Calculated properties

| formula | symmetry | case | measured | method | volume [Å³ per atom] |
|---|---|---|---|---|---|
| PtCuAl | Imma, orthorhombic | pressurized to 5 GPa | - | r2SCAN | 13.0 |
| rutile WO2 | - | ε_biax = -0.5% in the (100) plane | unstrained WO2 (P21/c): volume = 11.09 Å³/atom (diffraction) | OFR2 | 11.0 |
| Nb2MoTe6 | C2/m, monoclinic | ε_biax = -1% in the (100) plane | - | r2SCAN+D3(BJ) | 26.3 |
| Al4NPAs2 | P3m1, trigonal | - | - | PBEsol | 18.9 |